Formula, Space group, System, Method, Remark, Result, experimental value
Hf2Ti3Ge4, P21/c, "(0 1 0) surface plane, 13.7 Å thick", HSE, doubtful: it includes the strain energy of another functional's geometry, E_surf 2.2 J/m2, -
Al2Ga2PAs2Sb, P1, -, HSE, -, ρ 4.357 g/cm^3; mean NN distance 2.442 Å; unit cell dimension a 5.741 Å; cell length b 5.741 Å; c-axis length 7.024 Å; average distance from Ga to its 4 nearest neighbors 2.489 Å, -
Y6Rh5Ga, C2/m, "neutral carbon at an interstitial site (C_i), cell size N_atoms = 24", HISS, -, N(E) within ~0.4 eV of E_F 0.374 states/eV per atom, -
Ag3Al, C2/m, "lead incorporated on the aluminum sublattice (Pb_Al), 1 out of 8", r²SCAN, -, unit cell dimension a 5.815 Å; cell length b 5.818 Å; c-axis length 8.571 Å; average nearest-neighbor distance at the 12-coordinate dopant site 2.986 Å; relative variation of the volume per atom 2.556 %, -
Al3PAs2, I-4m2, "neutral interstitial phosphorus (P_i), cell size N_atoms = 30", r²SCAN, -, net spin magnetic moment per cell 1 μB; maximum site-projected spin moment 0.199 μB; optical transition energy (median) 4.670 eV, -
Nb3TiC2Ge2, P3m1, -, HSE, -, N(E) within ~0.2 eV of E_F 0.390 states/eV per atom, -
In5AlAs6, P31m, "(10-10) surface plane, 19.1 Å thick", N12-SX, -, EA 3.8 eV, -
ε-InSe, -, "ultrathin sheet, thickness 1 layer", PBEsol+D3, -, EA 4.4 eV, "InSe (layered, R3m): electron affinity 4.45 eV (few layers)"
ZrHgS2, C2/c, "(100) surface, 9.3 Å film", r²SCAN, -, valence band maximum below the vacuum level 5.4 eV, -
CuAlTe2, Pm, -, PET-MAD-S 1.6+D3(BJ) (machine-learned potential), -, lowest zone-center optical phonon frequency (negative if imaginary) 33.57 cm^-1, -
Pt2CuAl3, P-4m2, "Sn substituting for Al (next to 4 Pt), 1 in 12", MACE-MPA-0 (machine-learned potential), -, ΔE_sub 0.9 eV, -
As2O3, C2, "ultrathin sheet, 2 layers thick", rVV10, -, electron band mass 1.69 mₑ, -
W3MoS6Se2, P-6m2, "neutral selenium antisite on the sulfur site (Se_S) (site 3 of 3), cell size N_atoms = 36", HSE, -, computed largest energy gap near the Fermi level 0.769 eV; computed HOMO-LUMO gap 0.769 eV, -
PdSiGe2P2, P1, -, WC, -, N(E) within ~0.4 eV of E_F 0.138 states/eV per atom, -
Au2ZnAl2, Pmmn, "(010) surface, 6.5 Å film", HSE, doubtful: it includes the strain energy of another functional's geometry, E_surf 1.1 J/m2, -
Ca2GeS4, P21, -, GW (G0W0@r²SCAN), -, computed largest energy gap near the Fermi level 4.191 eV; computed HOMO-LUMO gap 4.191 eV, -